FeSnF6 (P-1) by r²SCAN+U → net magnetization 0.00 μB/atom
CrTiAs (#189) by r²SCAN+rVV10 → compression modulus 128 GPa
Cd$_2$Tl$_2$Te$_3$ (#119) by r2SCAN → ΔH$_f$ -0.44 eV/atom
UPtIn (P-62m), element: H by r2SCAN → average binding energy of inserted H 0.18 eV
NaFe2F6 (P312) by r²SCAN+U → D$_{calc}$ 3.52 g cm⁻³, E$_{compound}$ − E$_{competing}$ phases 23 meV atom⁻¹
CrCuLi$_2$O$_4$ (#74) by r2SCAN → largest atomic magnetic moment 2.26 μ_B, J$_s$ 0.17 T, absolute value of the spin polarization at E$_F$ 100 %, E(lowest non-FM order) − E(FM) -140 meV per magnetic atom
Bi$_3$Cs$_3$O$_8$ (#164) by r²SCAN+D3 → D$_{calc}$ 6.45 g cm⁻³, E$_{compound}$ − E$_{competing}$ phases 98 meV atom⁻¹
PtFe$_3$ (#223) by PBE → net magnetization 2.18 μB/atom; vs expt.: Fe0.75Pt0.25 (Pm-3m): saturation moment per atom = 2.15 μB